crystal & symmetry & theory & formation energy [eV per atom] & experimental value \\
\hline
tetragonal lanthanum tetraboride & #127 & GGA-PBE & -0.56 & - \\
B3 beryllium selenide & - & AM05 & -0.76 & - \\
Pd2ZrSn & Fm-3m & r²SCAN & -0.74 & - \\
L12 ThRh3 & - & rVV10 & -0.69 & formation enthalpy -241 kJ/mol (high-temperature direct synthesis calorimetry) \\
zircon-type scandium phosphate & - & HSE06 & -3.06 & - \\
B2 ScAl & - & r²SCAN & -0.48 & - \\
A15 V3Ge & Pm-3n & MS2 & -0.41 & formation enthalpy -141.2 kJ/mol (cubic, 298 K) \\
rhombohedral CuSiO3·H2O & #148 & r²SCAN+rVV10 & -1.73 & formation enthalpy -324.8 kcal/mol for CuSiO3(H2O) (dioptase) \\